compound & symmetry & case & method & remark & result & observed \\
\hline
matlockite-type BaFCl & P4/nmm & +2.4% biaxial strain in the (001) plane & PBE & - & lattice constant a 4.533 Å; lattice constant c 7.127 Å; density 4.349 g cm⁻³; avg. NN distance r$_{NN}$ 2.854 Å; smallest first-neighbour distance of barium 2.684 Å; longest center-to-vertex distance in the Ba coordination polyhedron 2.684 Å & unstrained BaFCl (tetragonal, P4/nmm): density 4.51 g/cm³ (291 K); unstrained BaFCl (PbFCl type, P4/nmm): a = 4.391 Å \\
rhombohedral MnTiO$_{3}$ & No. 161 & +3% (0001) biaxial strain & r2SCAN & doubtful & reciprocal of the direction-averaged inverse hole effective mass 4.945 mₑ & - \\
tetragonal ScAgTi$_{2}$O$_{6}$ & No. 121 & - & PBE & doubtful & m$_{e}$* 1.48 mₑ & - \\
rhombohedral ScIn$_{3}$O$_{6}$ & No. 146 & +1.6% (0001) biaxial strain & PBEsol & - & m$_{e}$* 0.25 mₑ & - \\
tetragonal Ca$_{4}$CBr$_{4}$ & No. 139 & using the Ca$_{4}$CCl$_{4}$ cell parameters & r2SCAN & - & avg. NN distance r$_{NN}$ 2.703 Å; first-shell ⟨d⟩ at the Br site 3.085 Å & - \\
orthorhombic GaAlPSb & No. 25 & using the GaAlAsSb cell parameters & optB88-vdW & doubtful: the gap is so narrow that the bands may be crossed or inverted & computed E$_{g}$^dir 0.120 eV & - \\
WMo & Cmmm & - & PBEsol+SOC & - & D(E) averaged from about 0.2 eV below to about 0.2 eV above E$_{F}$ 0.531 states/eV per atom; ⟨v$_{F}$⟩ 7.460 10⁵ m/s & - \\
Sr2ZrFeO6 & Fm-3m & +1.6% uniaxial strain along [110], other dimensions held & PBE & - & computed E$_{gap}$ 0.00 eV & - \\
monoclinic CaLa$_{2}$ZrO$_{6}$ & No. 14 & - & MACE-MPA-0 (machine-learned potential) & - & heat of formation -3.52 eV atom⁻¹ & - \\
orthorhombic TiW$_{2}$ & No. 69 & - & PBE & - & D(E) averaged from about 0.2 eV below to about 0.2 eV above E$_{F}$ 1.016 states/eV per atom; ⟨v$_{F}$⟩ 4.453 10⁵ m/s; isotropic shear modulus μ (Hill approximation) 86.12 GPa; polycrystalline Young's modulus (Hill) 229.2 GPa; VRH Poisson's ratio 0.331; polycrystalline longitudinal sound velocity 4.898 km/s & - \\
cubic NaSr$_{4}$V$_{3}$O$_{12}$ & No. 229 & - & r2SCAN & - & magnetic moment per atom 0.00 μB/atom & - \\
TiW2NbC4 & Pmm2 & at 5 GPa & revPBE & - & D(E) averaged from about 0.2 eV below to about 0.2 eV above E$_{F}$ 0.617 states/eV per atom & - \\
MnO & P42/mmc & - & PET-OMat-S (machine-learned potential) & not the ground state; without LO-TO splitting & highest Γ-point phonon frequency 550 cm⁻¹ & MnO (rock salt, paramagnetic, Fm-3m): highest zone-centre phonon 262.1 cm⁻¹ (300 K, inelastic neutron scattering) \\
Ni11Ge2Te4 & P4mm & +1% biaxial strain in the (001) plane & rVV10 & - & D(E) averaged from about 0.4 eV below to about 0.4 eV above E$_{F}$ 0.746 states/eV per atom; total energy per atom referenced to zero strain 0.854 meV atom⁻¹; avg. in-plane stress (+ = tension) 0.629 GPa & - \\
orthorhombic CaCdPI & No. 25 & P = 1 GPa & PBE & - & computed E$_{gap}$ 1.28 eV & - \\
Ba2TiRuO6 & Fm-3m & - & SevenNet-0 (machine-learned potential) & - & heat of formation -2.46 eV atom⁻¹ & - \\
cubic Cs$_{2}$AgGaCl$_{6}$ & No. 225 & - & PBEsol & - & heat of formation -1.44 eV atom⁻¹ & - \\
Pb2ZrRuO6 & R3m & - & LAK & - & magnetic moment per atom 0.20 μB/atom & - \\
orthorhombic InS & - & sheared by +1.5% between the [100] and [001] axes & HSE06@PBE & - & computed E$_{gap}$ 1.52 eV & unstrained InS (β, orthorhombic, Pnnm): band gap 2.07 eV (indirect) \\
trigonal TiAgAl$_{2}$ & No. 156 & - & PBE & doubtful & unscreened plasma frequency along c 3.285 eV & - \\
trigonal Zr$_{8}$Al$_{4}$CN$_{3}$ & No. 164 & - & PET-OMat-S (machine-learned potential) & - & isotropic shear modulus μ (Hill approximation) 82.40 GPa; polycrystalline Young's modulus (Hill) 202.7 GPa; stiffness matrix element C11 231.9 GPa; stiffness matrix element C12 75.37 GPa; stiffness matrix element C13 72.61 GPa; stiffness matrix element C33 219.9 GPa & - \\
tetragonal MoNb$_{2}$N$_{3}$ & No. 123 & - & revPBE & doubtful: it includes the strain energy of another functional's geometry & heat of formation -0.71 eV atom⁻¹ & - \\
rhombohedral Li$_{2}$CoMn$_{3}$O$_{8}$ & No. 160 & +1% (0001) biaxial strain & PBE+U & - & magnetic moment per atom 0.43 μB/atom & - \\
orthorhombic TiCoIrAl & No. 47 & - & revPBE & - & heat of formation -0.70 eV atom⁻¹ & - \\
tetragonal PdCo$_{2}$GeSi$_{2}$ & No. 99 & P = 4 GPa & r2SCAN & doubtful & volume per atom 12.4 A^3/atom & - \\
orthorhombic TiSi$_{2}$O$_{6}$ & No. 21 & - & PBE & doubtful: it includes the strain energy of another functional's geometry & heat of formation -2.79 eV atom⁻¹ & - \\
orthorhombic In$_{4}$GaP$_{5}$ & No. 44 & uniaxial strain ε = -1.2% along [001] & r2SCAN & - & reciprocal of the direction-averaged inverse hole effective mass 0.193 mₑ; total energy per atom referenced to zero strain 0.754 meV atom⁻¹; applied uniaxial stress (σ > 0 for tension) -0.791 GPa & - \\
cubic NbZn$_{3}$ & No. 221 & using the VZn$_{3}$ cell parameters & PBE & - & D(E) averaged from about 0.2 eV below to about 0.2 eV above E$_{F}$ 0.307 states/eV per atom; ⟨v$_{F}$⟩ 5.971 10⁵ m/s; isotropic shear modulus μ (Hill approximation) 103.9 GPa; polycrystalline Young's modulus (Hill) 263.3 GPa; stiffness matrix element C11 281.0 GPa; stiffness matrix element C12 142.6 GPa & - \\
triclinic CsSb$_{2}$Se$_{4}$ & No. 2 & +2% (001) biaxial strain & PBEsol & - & reciprocal of the direction-averaged inverse hole effective mass 0.623 mₑ; total energy per atom referenced to zero strain 2.591 meV atom⁻¹; avg. in-plane stress (+ = tension) 0.708 GPa & - \\
trigonal Ga$_{2}$AlSbN$_{2}$As$_{2}$ & No. 156 & - & MACE-MPA-0 (machine-learned potential) & - & stiffness matrix element C44 14.41 GPa & - \\
orthorhombic Mg$_{3}$FeSi$_{2}$O$_{8}$ & No. 26 & [010] axis strained by +2.25%, remaining dimensions unchanged & r2SCAN & - & largest local magnetic moment (spin contribution) 3.662 μ_B; applied uniaxial stress (σ > 0 for tension) 6.816 GPa & - \\
Sr2V6O13 & Cm & - & PBE+U & - & volume per atom 12.6 A^3/atom & - \\